Calculated properties

Task: estimate the r²SCAN result for SrCa2BiN3 [C2/m].
Answer: volume per atom 21.6 Å³ per atom

Task: estimate the r²SCAN result for monoclinic BaSrY<sub>2</sub>S<sub>5</sub> [C2/m].
Answer: volume per atom 26.9 Å³ per atom

Q: What does r²SCAN give for monoclinic Y<sub>5</sub>Ni<sub>2</sub> [C2/c]?
A: The volume per atom is 25.7 Å³ per atom.

Task: estimate the r²SCAN result for triclinic CoTi<sub>2</sub>WN<sub>5</sub> [P1].
Answer: volume per atom 10.6 Å³ per atom

Q: What does r²SCAN+rVV10 give for triclinic PtSnO [P-1]?
A: The volume per atom is 15.3 Å³ per atom.

Task: estimate the r²SCAN+rVV10 result for orthorhombic MgPdInSb<sub>3</sub> [Imm2].
Answer: volume per atom 28.5 Å³ per atom

Q: What does r²SCAN give for monoclinic Ba<sub>2</sub>TiSiP<sub>4</sub> [C2]?
A: The volume per atom is 26.8 Å³ per atom.

Q: What does r²SCAN+rVV10 give for triclinic AgGa<sub>2</sub>As [P1]?
A: The volume per atom is 20.0 Å³ per atom.

Task: estimate the r²SCAN result for MgNpRuO6 [P-1].
Answer: volume per atom 11.7 Å³ per atom

Task: estimate the r²SCAN+U result for triclinic Ca<sub>8</sub>Ti<sub>5</sub>Re<sub>3</sub>O<sub>24</sub> [P-1].
Answer: volume per atom 11.4 Å³ per atom

Q: What does r²SCAN give for orthorhombic MgB<sub>2</sub>C<sub>2</sub> [Pnnm]?
A: The volume per atom is 7.4 Å³ per atom.

Q: What does r²SCAN give for orthorhombic CaMgRh<sub>2</sub>O<sub>5</sub> [Pmc2<sub>1</sub>]?
A: The volume per atom is 10.7 Å³ per atom.

Q: What does PBEsol give for hexagonal ScHf<sub>2</sub>O<sub>6</sub> [P-62m]?
A: The volume per atom is 9.6 Å³ per atom.

Task: estimate the r²SCAN+U result for triclinic BaCo<sub>2</sub>GeO<sub>6</sub> [P-1] (spin-unpolarized).
Answer: volume per atom 13.0 Å³ per atom

Q: What does r²SCAN give for orthorhombic Y<sub>3</sub>Fe<sub>4</sub>Si<sub>6</sub> [Cmmm]?
A: The volume per atom is 16.3 Å³ per atom.

Task: estimate the r²SCANh result for monoclinic Cs<sub>3</sub>Bi<sub>2</sub>Cu<sub>3</sub>S<sub>6</sub> [P2<sub>1</sub>/c].
Answer: volume per atom 27.3 Å³ per atom

Q: What does r²SCAN give for ZrGdO4 [P-1]?
A: The volume per atom is 12.5 Å³ per atom.

Task: estimate the r²SCAN result for CsCl-type ScIr.
Answer: volume per atom 16.6 Å³ per atom
In the lab, it shows a volume of 16.48 Å³/atom (diffraction).

Task: estimate the r²SCAN result for Fe2AlSn [P6/mmm].
Answer: volume per atom 16.5 Å³ per atom

Q: What does r²SCAN give for orthorhombic Zr<sub>2</sub>SiN<sub>4</sub> [P2<sub>1</sub>2<sub>1</sub>2<sub>1</sub>]?
A: The volume per atom is 12.2 Å³ per atom.

Q: What does r²SCAN give for tetragonal CaAg<sub>2</sub>S<sub>2</sub> [I4<sub>1</sub>/amd]?
A: The volume per atom is 21.6 Å³ per atom.

Q: What does r²SCAN+rVV10 give for tetragonal MgSnO [P4/mmm]?
A: The volume per atom is 15.4 Å³ per atom.

Q: What does r²SCAN+U give for orthorhombic MgNb<sub>2</sub>V<sub>2</sub>O<sub>8</sub> [P2<sub>1</sub>2<sub>1</sub>2]?
A: The volume per atom is 11.1 Å³ per atom.

Task: estimate the r²SCAN result for orthorhombic MoIrAl<sub>3</sub> [Cmcm].
Answer: volume per atom 14.3 Å³ per atom